formula & symmetry & system & experiment & theory & remark & result \\
\hline
copper tungsten sulfide & P-42m & free-standing 2D crystal, 4 layers & Cu2WS4 (I-42m): optical gap 2.1 eV (roughly, at an unstated temperature, by diffuse reflectance, on a powder) & HSE06 & - & calculated band gap 2.23 eV \\
B$_2$NP & R3m & (11-20) surface plane, 8.7 Å film & - & r²SCAN & doubtful: it includes the strain energy of another functional's geometry & surface energy σ 0.44 J m-2 \\
TiTaSi$_4$ & Amm2 & (010) surface plane, 5.3 Å film & - & r²SCAN+SOC & - & vacuum work function 4.68 eV \\
Sr$_2$AgAuBi$_2$ & P-6m2 & (11-20) surface plane, 4.9 Å film & - & PBE & - & conduction band minimum below the vacuum level 3.24 eV \\